DFT results

| crystal | space group | functional | lattice constant a [Å] | experiment |
|---|---|---|---|---|
| Al20 La1 Ti2 | Fd3̄m | PBE+D3 | 14.555 | a = 14.771 Å (298 K, diffraction) |